First-principles data

According to DFT-LDA, LaZn2 in P6/mmm (remark: doubtful: it includes the strain energy of another functional's geometry) has a heat of formation of -0.29 eV atom⁻¹. Experimentally, LaZn2 (Imma) has a formation enthalpy of -101 kJ/mol (give or take 0.061, at 298 K, by solution calorimetry in tin). According to DFT (PBEsol), Be8Cu2MgCd in P-4m2 (1 + 1 superlattice) (remark: doubtful: it includes the strain energy of another functional's geometry) has a heat of formation of 0.01 eV atom⁻¹. At the MACE-MPA-0 (machine-learned potential) level, orthorhombic Ga2In2P2SbAs in No. 25 (1:1 superlattice) shows a heat of formation of -0.23 eV atom⁻¹. According to DFT (PBEsol), monoclinic SnInAg2 in No. 10 (3:3 superlattice) has a heat of formation of 0.01 eV atom⁻¹. According to DFT (PBEsol), monoclinic ordered Si0.375Ge0.375Sn0.25 in No. 7 (2:2 superlattice) has a heat of formation of 0.11 eV atom⁻¹. According to LAK, monoclinic NbTaTiHfN4 in No. 10 (1:1 superlattice) (remark: doubtful: it includes the strain energy of another functional's geometry) has a heat of formation of -1.35 eV atom⁻¹. According to DFT (PBEsol), rutile HfO2 in P42/mnm has a heat of formation of -3.63 eV atom⁻¹. As measured, HfO2 (monoclinic, P21/c) has a formation enthalpy of -1144.7 kJ/mol (298 K). According to PBE+D3, a sheet of Sb2SeTe2 (remark: doubtful: it includes the strain energy of another functional's geometry) has a heat of formation of -0.09 eV atom⁻¹. According to DFT (PBE), trigonal InAlGa2N2As2 in No. 156 (1:1 superlattice) has a heat of formation of 0.00 eV atom⁻¹. At the PET-OMAD-S (machine-learned potential) level, monoclinic ordered Hf2.5Ti2.5Nb in No. 7 (2:2 superlattice) shows a heat of formation of 0.07 eV atom⁻¹. According to SevenNet-0 (machine-learned potential), orthorhombic NbTaAsP in No. 25 (2:2 superlattice) has a heat of formation of -0.74 eV atom⁻¹. According to DFT (r2SCAN), orthorhombic ordered PtGe0.5Si0.5 in No. 26 has a heat of formation of -0.57 eV atom⁻¹. According to PET-OMat-S (machine-learned potential), tetragonal NiPtFe2 in No. 123 has a heat of formation of -0.17 eV atom⁻¹. According to DFT (PBE), MgGeAs2 in I-42d has a heat of formation of -0.27 eV atom⁻¹. At the DFT (r2SCAN) level, orthorhombic Ca2Sr2As2O in No. 35 (2:2 superlattice) shows a heat of formation of -1.89 eV atom⁻¹. According to SevenNet-l3i5+D3(BJ) (machine-learned potential), monoclinic hafnium orthosilicate in No. 14 has a heat of formation of -3.04 eV atom⁻¹. When HfSiO4 (I41/amd) is measured, the formation enthalpy is -2050 kJ/mol (powder, 298 K, drop solution calorimetry). At the r²SCAN+rVV10 level, monoclinic Sn2CuAu3Sb2 in No. 10 (1:1 superlattice) (remark: doubtful: it includes the strain energy of another functional's geometry) shows a heat of formation of -0.05 eV atom⁻¹. At the DFT (PBE) level, M'-YTaO4 in P2/c (remark: doubtful: it includes the strain energy of another functional's geometry) shows a heat of formation of -3.34 eV atom⁻¹. Measurements on it find a formation enthalpy of -2067 kJ/mol, or -3.571 eV/atom (M' monoclinic, powder, 298 K, oxide melt solution calorimetry with literature oxide enthalpies). According to MACE-MPA-0 (machine-learned potential), Mg3Sn3S4Se2 in P2/m (1 + 1 superlattice) has a heat of formation of -0.78 eV atom⁻¹. According to PET-OMat-S (machine-learned potential), triclinic Ti2ZrHfSi4 in No. 2 (2:2 superlattice) has a heat of formation of -0.80 eV atom⁻¹. At the PBE+D3(BJ) level, monoclinic SbAsSSeI2 in No. 4 (2:2 superlattice) shows a heat of formation of -0.42 eV atom⁻¹. According to DFT (r2SCAN), rhombohedral GaAlY6C2 in No. 166 (2:2 superlattice) has a heat of formation of -0.62 eV atom⁻¹. According to DFT (PBE), Fe4MnPtPd2 in Pmmm (1 + 1 superlattice) (remark: doubtful: it includes the strain energy of another functional's geometry) has a heat of formation of 0.04 eV atom⁻¹. According to WC, Li2TeO3 in Cc (remark: doubtful: it includes the strain energy of another functional's geometry) has a heat of formation of -1.60 eV atom⁻¹.